Calculated properties

IrCoSi2 (P21) by PET-OMat-S (machine-learned potential) -> average volume per atom 12 Å³/atom
Ti3CuAl2 (P2/m) by EAM (force field) -> average volume per atom 16 Å³/atom
InAlAsSb (R3m) by GGA-PBEsol -> average volume per atom 28 Å³/atom
RuO2 (P42/mnm) by CHGNet 0.3.0 (machine-learned potential) -> average volume per atom 11 Å³/atom; vs measured: volume 10.46 Å³/atom (diffraction)
SnGeO4 (Pc) by MACE-MPA-0 (machine-learned potential) -> average volume per atom 19 Å³/atom
zinc-blende InSb (F-43m) by DFT-LDA -> average volume per atom 34 Å³/atom; vs measured: volume 34.12 Å³/atom (diffraction)
KO4I (I41/a) by PET-OMat-S (machine-learned potential) -> average volume per atom 19 Å³/atom; vs measured: volume 17.49 Å³/atom (diffraction)
Cs3Ba (Fm-3m) by GGA-PBE -> average volume per atom 75 Å³/atom
ScAl3N4 (Cm) by GGA-PBEsol -> average volume per atom 11 Å³/atom
TiMoC (I-4m2) by r²SCAN -> average volume per atom 13 Å³/atom
Si2CGe (I-42d) by MACE-MPA-0 (machine-learned potential) -> average volume per atom 15 Å³/atom
NbSiC2 (P63mc) by PET-MAD-S 1.6 (machine-learned potential) -> average volume per atom 12 Å³/atom